Benchmark for MgCd3(SeO3)4 (P-1)

Volume: calculated: r2SCAN 14.73 Å³/atom | measured: 14.72 Å³/atom (298 K, diffraction)